When BS (rhombohedral layered r-BS, R-3m) is measured, the band gap is 3.1 eV (powder, 300 K, UV-visible absorption spectroscopy). With HSE06+D3(BJ), we obtain for BS in P-3m1 a calculated bandgap of 3.02 eV.
With HSE, we obtain for monoclinic Cs2SiS3 in C2/m, monoclinic (uniaxial [100] strain of +3%, laterally clamped) a mean distance to the closest neighbouring atom of 2.582 Å, a shortest S nearest-neighbour distance of 2.074 Å and a maximum first-shell bond length around sulfur of 2.198 Å.